Simulation summary

LDA run on Ni₅Pt₃ (C2/m, monoclinic), Au dopant on a Ni site (Au_Ni) (next to 9 Ni and 3 Pt), substitution level 1/15 finished: density of states within about 0.4 eV of the Fermi energy = 1.568 states/eV per atom, spin polarization ratio near the Fermi energy = -48.91 %, total magnetic moment per cell = 11.78 μ_B, largest local spin magnetic moment μ_spin = 0.743 μ_B
LDA run on Cu₂Y₂Mg (P4/mbm, tetragonal), (100) facet, film thickness 3.8 Å (remark: doubtful) finished: density of states within about 0.2 eV of the Fermi energy = 0.937 states/eV per atom
PBEsol run on SrAu2ZnGa (I-4m2), (100) surface, 6.4 Å film finished: calculated band-gap energy = 0.00 eV
PBEsol run on Ga₅PAs₃Sb (Cm, monoclinic), Sn dopant on a Sb site (Sn_Sb), substitution level 1/5 finished: substitution energy = 0.67 eV
HISS run on Mg2InGa (P4/mmm), neutral In-on-Mg antisite, 32-atom cell finished: density of states within about 0.4 eV of the Fermi energy = 0.314 states/eV per atom
HISS run on Bi₂Ti₆N (P3̄m1, trigonal), (0001) facet, film thickness 14.4 Å (remark: doubtful: it includes the strain energy of another functional's geometry) finished: surface energy per unit area = 1.70 J m⁻²
LDA run on GaRbSbH (P3m1, trigonal), (112̄0) facet, film thickness 10.9 Å (remark: doubtful: it includes the strain energy of another functional's geometry) finished: surface energy per unit area = 0.51 J m⁻²
LAK run on YMg₃ (Pm3̄m, cubic) (remark: doubtful) finished: density of states within about 0.4 eV of the Fermi energy = 0.659 states/eV per atom
HSE03 run on GaInSb₂ (I4̄2d, tetragonal), (110) facet, film thickness 6.7 Å finished: valence band maximum below the vacuum level = 4.88 eV
HISS run on Pd₄PtFe₅ (P4/mmm, tetragonal), (101) facet, film thickness 10.6 Å (remark: doubtful: it includes the strain energy of another functional's geometry) finished: surface energy per unit area = 1.68 J m⁻²
HSE06 run on Zn₄CdS₄Se (I4̄m2, tetragonal), (100) facet, film thickness 3.9 Å finished: calculated band-gap energy = 3.42 eV
AM05 run on Y2NiCuC (P4/mmm), neutral C-on-Ni antisite, 30-atom cell, from the pure elements (remark: doubtful: it includes the strain energy of another functional's geometry) finished: defect formation energy = 2.01 eV
PBEsol run on AuAg14Bi (Amm2) finished: density of states within about 0.4 eV of the Fermi energy = 0.303 states/eV per atom
LDA run on SrMgSe2 (R-3m), (10-10) surface, 9.5 Å film (remark: doubtful: the cells may differ in a second way, such as a distortion that only some of them made, so their differences needn't come from the stated change) finished: valence band maximum below the vacuum level = 4.60 eV
PBEsol run on Ba2SiS4 (P21/m), neutral Ba vacancy (8-fold site), 28-atom cell (remark: doubtful: the moment doesn't fit the electron count, so bands are partly filled on this k-mesh) finished: total magnetic moment per cell = 1.331 μ_B, largest local spin magnetic moment μ_spin = 0.166 μ_B
HSEsol run on SnSiGe₂ (Imm2, orthorhombic) finished: calculated direct gap Eg,dir = 0.210 eV
SevenNet-0 (machine-learned potential) run on BaAl2S2Se2 (Cccm), neutral Li interstitial, 42-atom cell, from the pure elements finished: defect formation energy = -1.10 eV
HSE06 run on AuV₈ (I4/mmm, tetragonal), (101) facet, film thickness 5.8 Å (remark: doubtful: it includes the strain energy of another functional's geometry) finished: surface energy per unit area = 2.65 J m⁻²
optPBE-vdW run on PtPd5GeSi2 (Amm2), Cd substituting for Pd (site 3 of 3), 1 in 20 finished: density of states within about 0.4 eV of the Fermi energy = 0.205 states/eV per atom
sX-LDA run on In₂AsBi (I4̄2d, tetragonal), (110) facet, film thickness 9.2 Å finished: conduction band minimum below the vacuum level = 4.09 eV
r2SCAN-L run on HfMnSb₂ (P3̄m1, trigonal) finished: magnetic moment = 0.90 Bohr magnetons per atom
PBEsol run on Pd₆SeS (Amm2, orthorhombic) finished: volume per atom = 15.6 Å3/atom
v2-sregTM run on Cr₂B (I4/mcm, tetragonal), Sb dopant on a Cr site (Sb_Cr), substitution level 1/16 finished: density of states within about 0.4 eV of the Fermi energy = 0.783 states/eV per atom
r²SCAN run on IrRu₅MoW (Amm2, orthorhombic) finished: density of states within about 0.4 eV of the Fermi energy = 0.828 states/eV per atom
SevenNet-l3i5 (machine-learned potential) run on MoW₃Se₆Te₂ (Imm2, orthorhombic), neutral Mo-on-W antisite (Mo_W) (next to 6 Se), 24 atoms per supercell, pure elements as reference (remark: doubtful: it includes the strain energy of another functional's geometry) finished: defect formation energy = -0.37 eV
HSE06 run on Sc₂CaSiN₄ (Cmcm, orthorhombic), S dopant on a N site (S_N) (next to 1 Si), substitution level 1/16 finished: calculated max. energy gap near EF = 2.154 eV, calculated ε(lowest unoccupied) − ε(highest occupied) = 0.000 eV
HSE06 run on HfO₂ (Pbcn, orthorhombic) finished: volume per atom = 12.3 Å3/atom [experiment: HfO2 (P21/c): volume 11.53 Å³/atom (diffraction)]
PET-MAD-S 1.6 (machine-learned potential) run on SnGe₅Te₆ (Pm, monoclinic), neutral Te self-interstitial (Teᵢ), 24 atoms per supercell, pure elements as reference finished: defect formation energy = 2.18 eV
optB88-vdW run on CaIrInGa2Al (Pmma) finished: density of states within about 0.4 eV of the Fermi energy = 0.276 states/eV per atom
r²SCAN run on In₃Sb₂ (P3̄m1, trigonal) finished: calculated band-gap energy = 0.00 eV
RS-DDH run on orthorhombic BaSi₂ finished: calculated max. energy gap near EF = 1.242 eV, calculated ε(lowest unoccupied) − ε(highest occupied) = 1.242 eV [experiment: band gap 1.3 eV (orthorhombic, BaSi2 type, 300 K, indirect; one of two listed values)]
rev-vdW-DF2 run on CaTiF6, (001) film, about 8 Å thick, with H for the outermost F finished: conduction band minimum below the vacuum level = 4.40 eV